Computed values

* monoclinic Ga6PAs4Sb (space group Cm), neutral P on the As site (site 2 of 4), 36 atoms per supercell: HISS calculated largest energy gap near the Fermi level 1.182 eV, calculated E_LUMO − E_HOMO 1.182 eV
* tetragonal Ge5Si3 (space group P-4m2), Sb incorporated on the Ge sublattice (site 3 of 3), substitution level 1/20: DFT-r2SCAN calculated largest energy gap near the Fermi level 0.637 eV, calculated E_LUMO − E_HOMO 0.000 eV
* In4P3Sb (space group P1), neutral P vacancy (site 1 of 3), 32-atom cell: B1WC (remark: doubtful: a missing or small moment may come from starting with too little spin, or none) calculated largest energy gap near the Fermi level 0.416 eV, calculated E_LUMO − E_HOMO 0.000 eV, net spin magnetic moment per cell 0.000 μB, maximum site-projected spin moment 0.000 μB
* rhombohedral ZnBi2MnO6 (space group R3): DFT-HSE06 calculated largest energy gap near the Fermi level 2.238 eV, calculated E_LUMO − E_HOMO 2.238 eV, maximum site-projected spin moment 2.732 μB
* tetragonal Al2AsBi (space group I-42d), neutral missing Al atom, 32 atoms per supercell: DFT-HSE06 calculated largest energy gap near the Fermi level 0.827 eV, calculated E_LUMO − E_HOMO 0.000 eV
* NaLiBa2H6 (space group P4/mmm), neutral Na vacancy, 40-atom cell: DFT-HSE06 calculated largest energy gap near the Fermi level 3.017 eV, calculated E_LUMO − E_HOMO 0.000 eV
* monoclinic Mg3ZnO4 (space group C2/c), neutral missing O atom (next to 4 Mg and 2 Zn), 32 atoms per supercell: r²SCAN+D4 calculated largest energy gap near the Fermi level 2.771 eV, calculated E_LUMO − E_HOMO 2.771 eV
* rhombohedral K3CuC4N4 (space group R3c), B incorporated on the C sublattice (2-fold site), substitution level 1/8: GW (G₀W₀@r²SCAN) calculated largest energy gap near the Fermi level 3.498 eV, calculated E_LUMO − E_HOMO 2.863 eV
* Sr3SiO5 (space group I4/mcm), La substituting for Sr (10-fold site), 1 in 12: CAM-B3LYP (remark: doubtful: the moment doesn't fit the electron count, so bands are partly filled on this k-mesh) calculated largest energy gap near the Fermi level 7.113 eV, calculated E_LUMO − E_HOMO 0.000 eV, net spin magnetic moment per cell 0.500 μB, maximum site-projected spin moment 0.142 μB
* Sr2CaWO6 (space group P21/c), Y substituting for Sr, 1 in 8: DFT-HSE06 (remark: doubtful: the run may have ended in a false, metastable or unconverged electronic or spin state) calculated largest energy gap near the Fermi level 4.704 eV, calculated E_LUMO − E_HOMO 0.000 eV [expt.: undoped Sr2CaWO6 (P21/c): band gap 3.6 eV (powder, diffuse reflectance)]
* wurtzite CdSe (space group P63mc): DD-RSH-CAM calculated largest energy gap near the Fermi level 2.058 eV, calculated E_LUMO − E_HOMO 2.058 eV [expt.: band gap 1.7 eV (300 K)]
* CsCaCO3F (space group P-62m): DFT-HSE06 calculated largest energy gap near the Fermi level 6.384 eV, calculated E_LUMO − E_HOMO 6.384 eV
* Be2SeTe (space group P-4m2): LC-ωPBE calculated largest energy gap near the Fermi level 6.891 eV, calculated E_LUMO − E_HOMO 6.891 eV
* rhombohedral MgCd5S6 (space group R3), neutral missing S atom (site 3 of 4), 24 atoms per supercell: DFT-r2SCAN calculated largest energy gap near the Fermi level 1.997 eV, calculated E_LUMO − E_HOMO 1.997 eV
* YHBrI, sheet: HISS calculated largest energy gap near the Fermi level 4.796 eV, calculated E_LUMO − E_HOMO 4.796 eV
* Ga7N2P5 (space group I-4m2), Cd substituting for Ga (site 4 of 4), 2.86% Cd: DFT-HSE06 calculated largest energy gap near the Fermi level 0.876 eV, calculated E_LUMO − E_HOMO 0.000 eV